{"formula": "CdAs2O6", "sg": "No. 12", "xc": "r2SCAN+rVV10", "V/N [A^3/atom]": 13, "measured": "CdAs2O6 (P-31m): volume = 10.91 Å³/atom (293 K, diffraction)"}
{"formula": "Co3Tl8Cl14", "sg": "No. 12", "xc": "r2SCAN+U+rVV10", "V/N [A^3/atom]": 27}
{"formula": "Eu4O3Br2", "sg": "No. 164", "xc": "GGA-PBE", "V/N [A^3/atom]": 22}
{"formula": "SrFeC4N4", "sg": "No. 12", "xc": "r²SCAN", "V/N [A^3/atom]": 18}
{"formula": "Os4LaNaP4", "sg": "No. 12", "case": "spin-paired calculation", "xc": "r2SCAN+rVV10", "V/N [A^3/atom]": 17}
{"formula": "CoSO4", "sg": "No. 62", "xc": "r2SCAN+U", "V/N [A^3/atom]": 11, "measured": "volume = 11.45 Å³/atom (diffraction)"}
{"formula": "Pb3O2S", "sg": "No. 139", "xc": "r²SCAN", "V/N [A^3/atom]": 25}
{"formula": "Ca2AuZnGe2", "sg": "Pmc21", "xc": "r²SCAN", "V/N [A^3/atom]": 21}
{"formula": "La4ThP3S2", "sg": "I4/mmm", "xc": "r²SCAN", "V/N [A^3/atom]": 26}
{"formula": "Pt3ScB", "sg": "No. 99", "xc": "r²SCAN", "V/N [A^3/atom]": 15}
{"formula": "CuPtF6", "sg": "P-1", "xc": "GGA-PBE", "V/N [A^3/atom]": 13}
{"formula": "TiNa2F6", "sg": "No. 164", "xc": "r²SCAN", "V/N [A^3/atom]": 13, "measured": "volume = 13.93 Å³/atom (diffraction)"}
{"formula": "MnNiI2", "sg": "No. 160", "xc": "r2SCAN+rVV10", "V/N [A^3/atom]": 26}
{"formula": "Pr2O2Se", "sg": "No. 164", "xc": "r²SCAN", "V/N [A^3/atom]": 20, "measured": "volume = 19.66 Å³/atom (diffraction)"}
{"formula": "Mn5S6", "sg": "No. 12", "xc": "r²SCAN", "V/N [A^3/atom]": 18}
{"formula": "Be2BaP2", "sg": "No. 139", "xc": "r²SCAN", "V/N [A^3/atom]": 18}